{"formula": "La2AgP2O", "sg": "C2/m", "xc": "GGA-PBEsol", "cell length a [Å]": 14.94, "unit-cell parameter b [Å]": 4.307, "c-axis lattice parameter [Å]": 10.11, "density ρ [g/cc]": 6.313, "mean nearest-neighbour distance [Å]": 2.380, "β angle of the conventional unit cell [deg]": 131.4}
{"formula": "CsSrBi", "sg": "P4/nmm", "xc": "HSE", "cell length a [Å]": 5.798, "c-axis lattice parameter [Å]": 9.051, "density ρ [g/cc]": 4.688, "mean nearest-neighbour distance [Å]": 3.580, "shortest bond length from Bi to its first coordination sphere [Å]": 3.402, "first-shell Bi bond distance (max.) [Å]": 3.402}
{"formula": "CaRhO6Br", "sg": "P312", "case": "biaxially strained by -1.2% in the (0001) plane", "xc": "HSE", "cell length a [Å]": 4.951, "c-axis lattice parameter [Å]": 5.086, "density ρ [g/cc]": 4.904, "shortest bond length from Ca to its first coordination sphere [Å]": 2.359, "first-shell Ca bond distance (max.) [Å]": 2.359, "strain perpendicular to the (0001) plane [%]": 1.050}
{"formula": "Pb2CdSnS4", "sg": "P4mm", "case": "biaxially strained by +1% in the (001) plane", "xc": "r²SCAN", "cell length a [Å]": 4.175, "c-axis lattice parameter [Å]": 11.61, "density ρ [g/cc]": 6.351, "mean nearest-neighbour distance [Å]": 2.727, "shortest bond length from S to its first coordination sphere [Å]": 2.592, "first-shell S bond distance (max.) [Å]": 3.257}
{"formula": "Hf3Fe", "sg": "Cmcm", "case": "biaxially strained by +1% in the (001) plane", "xc": "r²SCAN", "cell length a [Å]": 3.251, "unit-cell parameter b [Å]": 10.93, "c-axis lattice parameter [Å]": 8.658, "density ρ [g/cc]": 12.77, "mean nearest-neighbour distance [Å]": 2.565, "shortest bond length from Hf to its first coordination sphere [Å]": 2.548}
{"formula": "Hg2Be3Se3Te2", "sg": "Cm", "xc": "HSE", "cell length a [Å]": 13.39, "unit-cell parameter b [Å]": 3.996, "c-axis lattice parameter [Å]": 9.976, "density ρ [g/cc]": 6.507, "mean nearest-neighbour distance [Å]": 2.369, "β angle of the conventional unit cell [deg]": 118.4}
{"formula": "MnNi6Ga", "sg": "P4/mmm", "case": "-1.6% uniaxial strain parallel to [001]", "xc": "GGA-PBEsol", "cell length a [Å]": 3.549, "c-axis lattice parameter [Å]": 6.875, "density ρ [g/cc]": 9.145, "mean nearest-neighbour distance [Å]": 2.466, "shortest bond length from Ni to its first coordination sphere [Å]": 2.462, "first-shell Ni bond distance (max.) [Å]": 2.509}
{"formula": "Hf8Zn", "sg": "I4/mmm", "case": "at 3 GPa", "xc": "r²SCAN", "cell length a [Å]": 9.343, "c-axis lattice parameter [Å]": 4.272, "density ρ [g/cc]": 13.30, "mean nearest-neighbour distance [Å]": 3.061, "shortest bond length from Zn to its first coordination sphere [Å]": 3.057, "first-shell Zn bond distance (max.) [Å]": 3.110}
{"formula": "C14H10N4O4", "sg": "P-1", "case": "at 1.5 GPa", "xc": "HSE06+D3", "cell length a [Å]": 3.559, "unit-cell parameter b [Å]": 7.363, "c-axis lattice parameter [Å]": 12.00, "density ρ [g/cc]": 1.624, "mean nearest-neighbour distance [Å]": 1.138, "shortest bond length from N to its first coordination sphere [Å]": 1.153, "experimental value": "C14H10N4O4 (P-1): a = 3.684, b = 7.582, c = 12.451 Å (single crystal, 298 K, single-crystal X-ray diffraction, on the paper's own axes)"}
{"formula": "LaCe2In2", "sg": "Imm2", "case": "+0.8% uniaxial strain along [100]", "xc": "GGA-PBEsol", "cell length a [Å]": 4.706, "unit-cell parameter b [Å]": 7.373, "c-axis lattice parameter [Å]": 8.247, "density ρ [g/cc]": 7.531, "mean nearest-neighbour distance [Å]": 2.945, "shortest bond length from La to its first coordination sphere [Å]": 3.188}
{"formula": "FeMnNi3", "sg": "Cmcm", "case": "at 7.5 GPa", "xc": "r²SCAN", "cell length a [Å]": 3.309, "unit-cell parameter b [Å]": 18.34, "c-axis lattice parameter [Å]": 3.663, "density ρ [g/cc]": 8.570, "mean nearest-neighbour distance [Å]": 2.422, "shortest bond length from Mn to its first coordination sphere [Å]": 2.468}
{"formula": "Nb4GaC2Sb", "sg": "P-6m2", "case": "at 3 GPa", "xc": "r²SCAN", "cell length a [Å]": 3.239, "c-axis lattice parameter [Å]": 13.15, "density ρ [g/cc]": 8.161, "mean nearest-neighbour distance [Å]": 2.357, "mean distance d_avg of the 6 nearest atoms from the Sb site [Å]": 2.875}